First-principles data

We ran PET-OMat-S (machine-learned potential) on tetragonal YScInN$_{3}$ (yttrium scandium indium nitride) (#107) (+1.5% biaxial strain in the (110) plane) and found that its V/N is 13.4 Å³/atom. When M'-yttrium orthotantalate (-2.25% biaxial strain in the (001) plane) is calculated with PBEsol, the maximum distance from Ta to its first-shell neighbors is 2.224 Å and the relative change in the (001) interplanar spacing is 1.583 %. When monoclinic FeZnAsCl (#8) is calculated with PBE+D3(BJ), the V/N is 22.2 Å³/atom. We ran MACE-MPA-0 (machine-learned potential) on orthorhombic MgHg$_{2}$ZnO$_{4}$ (magnesium mercury zinc oxide) (#47) (at 4 GPa) and found that its V/N is 12.7 Å³/atom. When rhombohedral PbAl$_{2}$HfO$_{6}$ (lead aluminum hafnium oxide) (#155) is calculated with PBEsol, the V/N is 10.4 Å³/atom. When rhombohedral Eu$_{2}$OSe (#166) is calculated with r2SCAN+rVV10 (remark: doubtful), the DOS near E$_{F}$ (about ±0.2 eV) is 0.484 states/eV per atom and the DOS spin polarization near E$_{F}$ is 91.13 %. When TiSi2GeO8 (P-1) is calculated with PBEsol, the harmonic average of the effective mass of holes over crystal directions is 1.464 m_e. When trigonal MoSi$_{2}$C$_{3}$ (#156) is calculated with PET-OMat-S (machine-learned potential), the V/N is 11.2 Å³/atom. We ran SCAN on Ca2Ta2O7 (Fd-3m) and found that its theoretical E$_{g}$^dir is 2.623 eV. We ran r2SCAN on cubic Au$_{4}$OS (#215) (remark: without LO-TO splitting) and found that its top zone-centre optical mode is 537 cm⁻¹. When monoclinic Ta$_{3}$SbO$_{10}$ (#6) (+1.6% uniaxial strain along [100], other dimensions held) is calculated with PBEsol, the mean nearest-neighbor separation is 1.880 Å, the shortest O–neighbor distance in the first coordination shell is 1.823 Å and the maximum distance from O to its first-shell neighbors is 2.039 Å. We ran PBE on tetragonal ordered Hf$_{0.4}$Zr$_{0.6}$O$_{2}$ (#139) and found that its heat of formation is -3.42 eV per atom. We ran PBE+U on monoclinic Mn$_{3}$CuF$_{8}$ (manganese copper fluoride) (#10) and found that its largest atomic spin magnetic moment is 4.662 μB. When monoclinic Sc$_{3}$BN$_{4}$ (#11) is calculated with r2SCAN, the harmonic average of the effective mass of holes over crystal directions is 0.787 m_e. We ran PBEsol on a freestanding sheet of ordered MoSe$_{0.5}$S$_{1.5}$ (-1.6% uniaxial strain along a shortest lattice vector) and found that its harmonic average of the effective mass of holes over crystal directions is 0.611 m_e, its strain energy is 3.319 meV/atom and its σ$_{2D}$ (uniaxial, tensile positive) is -2.199 N/m. When CoAs2 (Pa-3) is calculated with PBEsol, the mass per unit volume is 7.565 g/cm3, the mean nearest-neighbor separation is 2.353 Å, the unit-cell parameter a is 5.681 Å and the d$_{min}$(Co–any atom) is 2.353 Å. Experimentally, CoAs2 (monoclinic, P21/c) has a density of 7.479 g/cm³ (300 K). We ran rev-vdW-DF2 on trigonal GaBNP (#156) (at 2 GPa) and found that its DOS near E$_{F}$ (about ±0.2 eV) is 0.151 states/eV per atom and its Fermi velocity averaged over the Fermi surface is 12.07 10⁵ m/s. We ran PBE on hexagonal VN (vanadium(III) nitride) (#186) and found that its V/N is 10.7 Å³/atom. In experiments on VN (Fm-3m), the volume is 8.82 Å³/atom (293 K, diffraction). We ran PET-MAD-S 1.6 (machine-learned potential) on trigonal Nb$_{5}$MoC$_{3}$B$_{3}$ (#156) and found that its elastic tensor component C$_{44}$ is 130.5 GPa, its ν$_{H}$ is 0.354, its longitudinal acoustic velocity (polycrystalline average) is 7.601 km s⁻¹, its aggregate shear-wave velocity V$_{S}$ is 3.609 km s⁻¹ and its θ$_{D}$ from the mean sound velocity is 533.3 K. When monoclinic Ta$_{2}$NbAsO$_{10}$ (#6) (at 20 GPa) is calculated with MACE-MPA-0 (machine-learned potential), the V/N is 12.5 Å³/atom. When NiAl2 (P-3m1) is calculated with LDA (VWN), the theoretical bandgap energy is 0.00 eV. When lonsdaleite elemental silicon (+3.6% biaxial strain in the (0001) plane) is calculated with HSE06 (remark: doubtful: the step to a band edge, which was taken from another method's bands, may not hold here), the theoretical bandgap energy is 0.91 eV. Measurements on unstrained Si (4-layer polytype, P63/mmc) find a band gap of 1.2 eV (optical transmission). When epsilon-bismuth trioxide (-0.5% biaxial strain in the (100) plane) is calculated with PBE+D3, the V/N is 18.5 Å³/atom. As measured, unstrained Bi2O3 (Pccn) has a volume of 17.62 Å³/atom (293 K, diffraction). When monoclinic Hf$_{2}$ZrTiS$_{8}$ (hafnium zirconium titanium sulfide) (#10) is calculated with PET-OMat-S+D3(BJ) (machine-learned potential), the shear modulus (VRH average) is 29.49 GPa, the E$_{VRH}$ is 72.74 GPa and the ν$_{H}$ is 0.233. We ran PBE on tetragonal LiPbTiH$_{6}$ (lithium lead titanium hydride) (#119) and found that its theoretical bandgap energy is 0.00 eV. We ran r2SCAN on WVO3F2 (Cmcm) and found that its net magnetic moment μ is 0.43 Bohr magnetons per atom. We ran PBEsol on HfNbTi2O8 (P422) (-2.4% biaxial strain in the (100) plane) and found that its c lattice constant is 4.722 Å. We ran PBE on rhombohedral GaAlNAs (#160) (+0.5% uniaxial strain along [0001]) and found that its average Poisson strain is -0.122 %. We ran PET-OMat-S (machine-learned potential) on rhombohedral ScAlO$_{3}$ (scandium orthoaluminate) (#155) (+2.4% uniaxial strain along [0001], other dimensions held) and found that its strain energy is 5.625 meV/atom and its stress along the uniaxial loading direction (positive for tension) is 7.196 GPa. We ran PBE on CrFeNi2 (Pmmm) and found that its maximum distance from Ni to its first-shell neighbors is 2.537 Å. We ran r2SCAN on cubic ordered Na$_{0.75}$Li$_{0.25}$Cl (#215) and found that its V/N is 26.6 Å³/atom. We ran PBE on bcc elemental iron (#229) (at 2 GPa) and found that its V/N is 11.3 Å³/atom. Experimentally, Fe (Im-3m) at ambient pressure has a volume of 11.76 Å³/atom (298 K, diffraction).